DFT results

With revPBE+D3, we obtain for alpha-Cs$_{3}$Sb$_{2}$Cl$_{9}$ (space group P321) a calculated band-gap energy of 2.4 eV. In experiments on it, the optical gap is 2.86 eV (single crystal, 295 K, UV-vis absorption edge).